With revTPSS, we obtain for BCPt6Sr2 (#99) (1 + 1 superlattice) a density of states within about 0.4 eV of the Fermi energy of 0.282 states/eV per atom.
Calculations on zircon-type ScVO4 (I41/amd) with vdW-DF-cx yield a calculated VBM–CBM gap of 2.68 eV. Experimentally, ScVO4 (I41/amd) has an optical gap of 3.49 eV (77 K, lowest band of the luminescence excitation spectrum).
With PET-OMat-S (machine-learned potential), we obtain for NiAs-type ScTe a mean atomic volume of 26.0 A^3/atom.
Calculations on ordered Mg0.25Cd0.25Zn0.25Hg0.25Se (#25) (1 + 1 superlattice) with MN15 yield a calculated VBM–CBM gap of 2.70 eV.
With PET-MAD-S 1.6 (machine-learned potential), we obtain for La2AuZnSi2 (P-6m2) a G_VRH of 39.56 GPa, a Young's modulus (Voigt–Reuss–Hill average) of 101.0 GPa, a stiffness matrix element C11 of 141.4 GPa, a stiffness matrix element C12 of 55.10 GPa, a stiffness matrix element C13 of 47.23 GPa and a stiffness matrix element C33 of 105.0 GPa.
Calculations on NaLiCa2Cl6 (R3) (2 + 2 superlattice) with HSE yield an E_form of -2.28 eV/atom.
Calculations on AgCuGa2Se2Te2 (#5) with r²SCAN yield an E_form of -0.43 eV/atom.
With WC, we obtain for B27-BTi (remark: doubtful: it includes the strain energy of another functional's geometry) an E_form of -0.87 eV/atom. In experiments on it, the formation enthalpy is -38.3 kcal/mol (298 K, high-temperature equilibrium).
Calculations on AgAl2LaPd2 (#164) with r²SCAN yield a density of states within about 0.4 eV of the Fermi energy of 0.535 states/eV per atom.
With HSE, we obtain for CeN4Sr2Zr (#10) (1 + 1 superlattice) a calculated VBM–CBM gap of 1.33 eV.
With r²SCAN, we obtain for MoPt2-type Pt2V a Debye temperature from elastic constants of 367.4 K.
With HSE06+D3(BJ), we obtain for 6R-TaS2 (R3m) a density of states within about 0.4 eV of the Fermi energy of 0.397 states/eV per atom.